First-principles data

With GGA-PBE, we obtain for FeCoB2 [Pmn21] a formation energy per atom of -0.37 eV per atom.

With HSE, we obtain for carbon [Fd-3m] a theoretical lowest direct band-gap energy E_dir of 6.971 eV. As measured, it has a smallest direct gap of 7.5 eV (diamond, approximate).

Calculations on ordered Cd0.5Zn0.5Cl2 [C2/m] (+2.4% biaxial strain in the (100) plane, other dimensions held) with HSE06@PBE yield a theoretical E_gap of 4.79 eV.

Calculations on CuAl [R-3m] (on the lattice of PtCu) with GGA-PBE yield a density of states within about 0.2 eV of the Fermi energy of 0.336 states/eV per atom, an average Fermi velocity of 8.000 10⁵ m/s, an intraband plasma frequency ωp (isotropic average) of 8.028 eV, an in-plane Drude plasma frequency of 7.658 eV, a bare c-axis plasma frequency ωp,c of 8.722 eV and a mean ρ0 × λ over crystal directions of 8.126 10⁻¹⁶ Ω m².

With GGA-PBE, we obtain for aluminum antimonide [Pmmn] a density of states within about 0.2 eV of the Fermi energy of 0.495 states/eV per atom and an average Fermi velocity of 7.269 10⁵ m/s.

Calculations on ScBN2 [P-6m2] with r2SCAN+rVV10 yield a density of states within about 0.2 eV of the Fermi energy of 0.431 states/eV per atom and an average Fermi velocity of 1.809 10⁵ m/s.

Calculations on double perovskite TiLa2MgO6 (+1% uniaxial strain along [100]) with GGA-PBE yield a unit-cell parameter a of 5.633 angstrom, a unit-cell edge length b of 5.632 angstrom, a cell parameter along the c axis of 9.686 angstrom, a volumetric mass density of 5.917 g/cm³, a mean nearest-neighbour distance of 2.076 angstrom and a smallest first-neighbour distance of oxygen of 1.975 angstrom. Experimentally, TiLa2MgO6 (P21/c) has a = 5.564 Å (powder XRD, on the paper's own axes).

With GGA-PBE, we obtain for Ti4Hf3N7 [R-3m] (at 16 GPa) a relative volume variation of -5.215 %.

Calculations on a two-dimensional structure of TiSSe (on the lattice of SnSSe) with MS2 (remark: doubtful) yield an ionization potential of 6.06 eV.

With r²SCAN, we obtain for CoCuLaGe2 [I-4m2] a theoretical E_gap of 0.00 eV.

Calculations on V2CrNbTa2C4 [Pm] with WC yield a density of states within about 0.2 eV of the Fermi energy of 0.598 states/eV per atom and a largest local magnetic moment (spin contribution) of 0.001 Bohr magnetons.

Calculations on ordered W0.6Mo0.4 [Fmmm] (-2% biaxial strain in the (001) plane) with GGA-PBEsol yield an average volume per atom of 15.2 Å³ per atom.